{"compound": "NbMnSi₂", "space_group": "P2₁", "method": "r2SCAN", "remark": "doubtful: it includes the strain energy of another functional's geometry", "formation energy [eV per atom]": -0.3}
{"compound": "TaMn2", "space_group": "P63/mmc", "method": "SevenNet-l3i5 (machine-learned potential)", "formation energy [eV per atom]": -0.3, "experimental value": "formation enthalpy = -43 kJ/mol (give or take 0.026, by direct synthesis calorimetry)"}
{"compound": "ReMoS₂Se₂", "space_group": "Cm", "method": "PBE+D3(BJ)", "formation energy [eV per atom]": -0.6}
{"compound": "HfWSiC", "space_group": "Pmmm", "method": "PBEsol", "remark": "doubtful: it includes the strain energy of another functional's geometry", "formation energy [eV per atom]": 0.3}